According to r²SCAN, TaAl2 in Fm-3m has a volume of 20 Å³/atom.
At the optB88-vdW level, infinite-layer SrFeO2 in P4/mmm (spins alternating (001) planes) shows a volume of 14 Å³/atom. Experiment gives SrFeO2 (P4/mmm) a volume of 13.84 Å³/atom (diffraction).
At the WC level, Sc2O2Se in I4/mmm (at 6 GPa) shows a volume of 14 Å³/atom.
At the PBEsol level, rhombohedral Hg₂SeTe in R3m shows a volume of 32 Å³/atom.
At the PET-OMAD-S (machine-learned potential) level, monoclinic Co₃Ni₃Sn₄TeS₃ in Cm shows a volume of 16 Å³/atom.
At the PBEsol level, gamma′-trinickel aluminide in Pm3̄m shows a volume of 11 Å³/atom.
According to PBE+D3(BJ), trigonal PtSSe in P3̄m1 (ordered P3̄m1 structure with 12% unlike-atom pairs) has a volume of 18 Å³/atom.
At the rev-vdW-DF2 level, rhombohedral GeBiSbTe₄ in R3m (-0.8% uniaxial strain parallel to [11̄00]) shows a volume of 31 Å³/atom.
According to PET-OMat-S (machine-learned potential), tetragonal CdFeO₂ in P4/mmm has a volume of 12 Å³/atom.
At the SevenNet-l3i5 (machine-learned potential) level, cubic Cs₂TlBiCl₆ in Fm3̄m shows a volume of 39 Å³/atom.
At the PBEsol level, HfV3Nb2N6 in P3m1 shows a volume of 10 Å³/atom.
At the PBE level, zinc blende ZnSe shows a volume of 24 Å³/atom. Experiment gives it a volume of 22.55 Å³/atom (diffraction).
At the PBEsol level, Pt2Pd3Ge2V3 in P3m1 shows a volume of 17 Å³/atom.
According to vdW-DF2, layered LiCoO2 in R-3m (+2% biaxial strain in the (0001) plane) has a volume of 9 Å³/atom. Measurements on unstrained LiCoO2 (R-3m) find a volume of 8.06 Å³/atom (diffraction).
According to PET-OMat-S (machine-learned potential), NbSi3C2Ge2 in P3m1 (at 15 GPa) has a volume of 13 Å³/atom.
At the PBEsol level, orthorhombic AgCu₅Al₂ in Amm2 shows a volume of 13 Å³/atom.